First-principles data

## Na3Mn2BiO6 (C2), +2.25% biaxial strain in the (001) plane, other dimensions held
DFT (PBEsol) results
electron effective mass: 1.44 electron masses

## CO<sub>2</sub>-III (Cmce), -2.4% uniaxial deformation along [100]
HSE06+D3 results
volume: 15 Å³ per atom
observed: unstrained CO2 (Pa-3): volume = 14.82 Å³/atom (150 K, diffraction)

## ZrSe<sub>3</sub> (Cmcm), at a pressure of 1 GPa
r2SCAN+D3(BJ) results
calculated band gap: 0.4 eV
observed: ZrSe3 (ZrSe3 type, P21/m) at ambient pressure: optical gap = 1.25 eV

## TiCoCu (I4mm), at 7.5 GPa
DFT (r2SCAN) results
volume: 12 Å³ per atom

## downeyite (SeO<sub>2</sub>), under +2.25% shear between [110] and [001]
HSE06+D3(BJ) results
calculated smallest direct gap: 5.301 eV
median energy of the optical transitions: 8.554 eV

## YScO<sub>3</sub> (Pnma)
HSE12s results
calculated smallest direct gap: 6.729 eV
median energy of the optical transitions: 10.72 eV

## In<sub>5</sub>Ga<sub>2</sub>P<sub>6</sub>As (R3m)
DFT (r2SCAN) results
remark: doubtful: it includes the strain energy of another functional's geometry
formation energy: -0.4 eV per atom

## C<sub>8</sub>H<sub>12</sub>P<sub>4</sub> (P-1), at a pressure of 1.5 GPa
B1WC results
calculated band gap: 2.9 eV